Simulation summary

AgCuGa2O4 (space group No. 187) (under biaxial strain of -2.4% in the (0001) plane) was studied in HSE06, where its computed direct band gap equals 3.129 eV, its energy difference ΔE with respect to the unstrained lattice equals 13.77 meV per atom and its mean in-plane stress σ∥ (positive = tensile) equals -8.365 GPa.
rhombohedral tungsten disulfide (+6.75% [11-20]/[0001] shear strain) was studied in HSE06+D3, where its computed direct band gap equals 2.415 eV, its energy difference ΔE with respect to the unstrained lattice equals 2.142 meV per atom and its shear stress equals 0.668 GPa. As measured, unstrained WS2 (3R, R3m) has a smallest direct gap of 2.06 eV (77 K, A exciton transition energy, exciton binding not added).
KTaO3 (space group Pm-3m) (+0.75% biaxial strain in the (110) plane) was studied in PBEsol, where its computed direct band gap equals 2.639 eV. In experiments on unstrained KTaO3 (Pm-3m), the smallest direct gap is 4.35 eV (single crystal, spectroscopic ellipsometry).
anatase titanium dioxide (space group No. 141) was studied in WC, where its computed direct band gap equals 2.430 eV. Experimentally, it has a smallest direct gap of 3.5 eV (anatase).
ordered WS1.75Se0.25 (space group No. 8) was studied in HISS, where its computed direct band gap equals 2.083 eV.
Within LDA, Cs2PtP2 (space group Cmcm) is found to have a computed direct band gap of 0.697 eV.
Within HSE06+D3(BJ), 1T-hafnium disulfide (uniaxial strain ∥ [11-20]: +0.75%) is found to have a computed direct band gap of 2.802 eV.
BaZnO2 (space group Cmcm) was studied in N12-SX, where its computed direct band gap equals 3.951 eV.
Within evGW0@r²SCAN, Na2CdCl4 (space group No. 65) is found to have a computed direct band gap of 6.974 eV.
zinc-blende cadmium selenide (uniaxial strain ∥ [110]: -1%) was studied in M08-HX, where its computed direct band gap equals 3.728 eV. Measurements on unstrained CdSe (zincblende, F-43m) find a band gap of 1.7 eV (300 K).
Within DD-RSH-CAM, ordered In0.4Al0.6N (space group No. 160) (under biaxial strain of +2% in the (0001) plane) is found to have a computed direct band gap of 2.523 eV.
zinc-blende cadmium sulphide (space group No. 216) was studied in HISS, where its computed direct band gap equals 2.570 eV. Experimentally, it has a band gap of 2.4 eV (zincblende, 300 K, direct).
ordered Ba0.5Sr0.5O2 (space group No. 65) (under biaxial strain of +0.5% in the (100) plane) was studied in r²SCAN+D4, where its computed direct band gap equals 3.079 eV.
Within PBEsol, Cd3Hg2Zn3S8 (space group No. 156) is found to have a computed direct band gap of 0.558 eV.
Within r²SCANh, NaAsSe2 (space group No. 166) is found to have a computed direct band gap of 1.997 eV. Experimentally, NaAsSe2 (gamma, monoclinic Pc) has a band gap of 1.87 eV (powder, 300 K, diffuse reflectance).
Within HSE06, cadmium oxide (CdO) (space group No. 186) is found to have a computed direct band gap of 1.033 eV. When CdO (Fm-3m) is measured, the smallest direct gap is 2.2 eV.
Ga2Al2PAs3 (space group P3m1) was studied in LDA, where its computed direct band gap equals 1.105 eV.
Within evGW0@PBEsol, SrPdH4 (space group No. 71) (+1.5% [001]/[100] shear strain) is found to have a computed direct band gap of 3.253 eV.
Within PBEsol+D3, Cs2MgH4 (space group I4/mmm) (-1.2% biaxial strain in the (100) plane) is found to have a computed direct band gap of 3.177 eV.
Within SOGGA, BaSr5SSe3Te2 (space group No. 8) is found to have a computed direct band gap of 1.694 eV.
Within HSE06, MgCdSSe (space group P3m1) is found to have a computed direct band gap of 2.255 eV.
Within PBEsol, Cd2Zn3Se3Te2 (space group No. 160) (under biaxial strain of -1% in the (11-20) plane) (remark: doubtful: the gap is so narrow that the bands may be crossed or inverted) is found to have a computed direct band gap of 0.039 eV.
zinc telluride (ZnTe) (uniaxial strain ∥ [001]: +1.2%) was studied in PBEsol+D3(BJ), where its computed direct band gap equals 1.552 eV. When unstrained ZnTe (cubic, F-43m) is measured, the band gap is 2.26 eV (300 K).
BSi2P (space group No. 122) was studied in r²SCAN50, where its computed direct band gap equals 2.948 eV.
Within DD-PBE0+SOC, HSbS2 (space group No. 12) is found to have a computed direct band gap of 2.210 eV.
Within GW (G0W0@r²SCAN), KLiHgSe2 (space group No. 119) is found to have a computed direct band gap of 1.648 eV.
Cd3MgS2Te2 (space group No. 160) was studied in PBEsol (remark: doubtful: the gap is so narrow that the bands may be crossed or inverted), where its computed direct band gap equals 0.095 eV.
AlB3SbAs3 (space group Pm) was studied in r2SCAN, where its computed direct band gap equals 0.740 eV.
Cs2AuCl (space group Cmcm) was studied in r²SCAN+D3(BJ), where its computed direct band gap equals 0.921 eV.
TiGe2O6 (space group No. 162) was studied in HSE06, where its computed direct band gap equals 4.132 eV.
chalcopyrite Ga0.5Al0.5N (biaxially strained by -2.25% in the (001) plane, cell otherwise fixed) was studied in HSE06, where its computed direct band gap equals 4.669 eV, its energy difference ΔE with respect to the unstrained lattice equals 17.02 meV per atom and its mean in-plane stress σ∥ (positive = tensile) equals -11.51 GPa.
Within HSE06, NaAg2AlCl6 (space group R3) is found to have a computed direct band gap of 4.353 eV.